At the HSE06 level, boron thiophosphate (space group I222) shows a theoretical band gap of 3.3 eV. Measurements on BPS4 (alloy, Ibam) find a band gap of 3.3 eV (UV-vis-NIR spectroscopy).

At the HSE06 level, RbNaCdSe₂ (space group I4̄m2) shows a theoretical least direct gap of 2.03 eV.